With r²SCAN, we obtain for MnCoPd6 in P4/mmm a density of states N(E) averaged over approximately EF ± 0.4 eV of 0.771 states/eV per atom, a spin polarization near the Fermi level of -34.01 % and a maximum local spin moment of 4.228 μ_B. With PBEsol, we obtain for orthorhombic VPd6Cu5(010) in Cmmm (thickness t = 5.8 Å) a density of states N(E) averaged over approximately EF ± 0.2 eV of 0.596 states/eV per atom. Calculations on Al substituting for Si (5-fold site) in Ca2Pt4GaSi3 in C222 (1 in 9) with HSE06 (remark: doubtful: it includes the strain energy of another functional's geometry) yield a substitution energy E_sub of -0.20 eV. Calculations on a neutral missing C atom in hexagonal TiMnGaC in P-6m2 (vs. pure elements, 32 atoms/cell) with PET-OMat-S (machine-learned potential) yield a formation energy of 2.26 eV. With SOGGA, we obtain for rhombohedral Ni6Zn8Ga in R-3 (remark: doubtful: it includes the strain energy of another functional's geometry) a formation energy from the elements of -0.15 eV/atom. With PBEsol, we obtain for tetragonal CuGa3P2Se2 in P-4m2 a formation energy from the elements of -0.43 eV/atom. Calculations on tetragonal La2AsTe in P4/mmm with PBEsol yield a single-crystal elastic constant C13 of 16.03 GPa, a single-crystal elastic constant C33 of 173.7 GPa, a single-crystal elastic constant C44 of 19.87 GPa, a Poisson's ratio (Hill) of 0.274, a longitudinal wave velocity of the polycrystalline aggregate of 4.214 km/s and a transverse wave speed cT in a polycrystalline solid of 2.353 km/s. Calculations on a neutral missing Rh atom in tetragonal Hf2RhAu3 in P4mm (vs. pure elements, 24 atoms/cell) with r²SCAN yield a formation energy of 1.79 eV. Calculations on monoclinic Bi3SbS3Te3 in Cm with r2SCAN+D3(BJ) yield a unit-cell edge length a of 7.223 Å, a cell length b of 4.170 Å and a unit-cell edge length c of 19.85 Å. With PBEsol, we obtain for substitutional Gd on the Tb site in cubic Ba2TbSbO6 in Fm-3m (substitution level 1/4) a calculated largest eigenvalue gap in the neighborhood of the Fermi level of 2.771 eV and a calculated gap between the highest occupied and lowest unoccupied levels of 0.287 eV. With r²SCAN, we obtain for rhombohedral Sc3O(10-10) in R-3c (thickness t = 6.4 Å) a specific surface energy of 1.27 J/m². Calculations on monoclinic MgY2Te4(010) in C2/m (thickness t = 4.3 Å) with SCAN+rVV10 yield a calculated lowest direct bandgap of 2.458 eV. Calculations on tetragonal Ca3W2N6(101) in I4/mmm (thickness t = 11.4 Å) with MACE-MPA-0 (machine-learned potential) yield a specific surface energy of 1.01 J/m². With HSE06, we obtain for a neutral missing P atom (site 3 of 3) in orthorhombic Ga6P3As2Sb in Pmm2 (vs. pure elements, 24 atoms/cell) (remark: doubtful: it includes the strain energy of another functional's geometry) a formation energy of 3.00 eV. With PBEsol, we obtain for monoclinic Ba2MgB2S6(100) in C2/m (thickness t = 9.9 Å) a CBM depth below vacuum of 2.58 eV. Calculations on a (001)-oriented film of CuBiO3 (thickness ≈ 13 Å, indices referred to the ordered cell, As substituted for the outermost Bi) with HSEsol+SOC yield a CBM depth below vacuum of 5.62 eV. Calculations on monoclinic Cs2AgCoI2Cl4 in C2/m with PBEsol yield a volume per atom of 31.4 Å3/atom. With r²SCAN, we obtain for monoclinic Mg2IrZn2(001) in C2/c (thickness t = 6.6 Å) (remark: doubtful) a density of states N(E) averaged over approximately EF ± 0.2 eV of 0.291 states/eV per atom. With PBEsol, we obtain for rock-salt strontium polonide a formation energy from the elements of -1.48 eV/atom. With r²SCAN, we obtain for a neutral Ir-on-In antisite in Ir7In in Fm-3m (32-atom cell) a density of states N(E) averaged over approximately EF ± 0.4 eV of 0.796 states/eV per atom. Calculations on P substituting for Si (site 1 of 8) in SnSi8C in P1 (1 in 32) with r²SCAN yield a calculated gap between the highest occupied and lowest unoccupied levels of 0.000 eV. Calculations on the (11-20) surface of NbCu2 in P6/mmm (10.6 Å film) with PBEsol yield a calculated E_gap of 0.00 eV. Calculations on a (100)-oriented film of Au2Ag12In5 (film thickness ~13 Å, plane indexed on the ordered lattice) with PBEsol yield a density of states N(E) averaged over approximately EF ± 0.2 eV of 0.357 states/eV per atom. Calculations on post-perovskite magnesium metasilicate with HSE06 yield a calculated largest eigenvalue gap in the neighborhood of the Fermi level of 7.040 eV and a calculated gap between the highest occupied and lowest unoccupied levels of 7.040 eV. In the lab, MgSiO3 (enstatite, Pbca) shows a band gap of 8.8 eV (300 K, normal-incidence specular reflectance). With r²SCAN, we obtain for tetragonal Y2RuAgC in P4/mmm a density of states N(E) averaged over approximately EF ± 0.4 eV of 0.435 states/eV per atom. With PET-OMAD-S (machine-learned potential), we obtain for rhombohedral TaSi7C8 in R3m a single-crystal elastic constant C44 of 60.78 GPa and a Poisson's ratio (Hill) of 0.273. With LDA, we obtain for substitutional Ge on the Mg site in lithium niobate-type magnesium metatitanate (substitution level 1/8) (remark: doubtful: it includes the strain energy of another functional's geometry) a substitution energy E_sub of 4.64 eV. Calculations on monoclinic ZrTi4Ir(100) in C2/m (thickness t = 12.1 Å) with rev-vdW-DF2 yield a WF of 3.45 eV. Calculations on Zn substituting for Pd (next to 6 Ag, 2 In and 3 Ni) in PdNiAgIn2 in P3m1 (1 in 6) with PET-OMat-S (machine-learned potential) yield a substitution energy E_sub of 0.16 eV. With r²SCAN, we obtain for rhombohedral Hf3RhS6 in R-3 a density of states N(E) averaged over approximately EF ± 0.2 eV of 0.477 states/eV per atom. Calculations on tetragonal ordered Cs0.5K0.5CaBi in P4mm with PBEsol yield a volume per atom of 41.9 Å3/atom. Calculations on substitutional Hg on the Zn site in orthorhombic Zn2PN3 in Cmc21 (25% Hg-doped) with DD-PBE0 yield a calculated largest eigenvalue gap in the neighborhood of the Fermi level of 3.018 eV and a calculated gap between the highest occupied and lowest unoccupied levels of 3.018 eV. In the lab, undoped Zn2PN3 (Cmc21) shows a band gap of 3.8 eV (powder, 295 K, diffuse reflectance).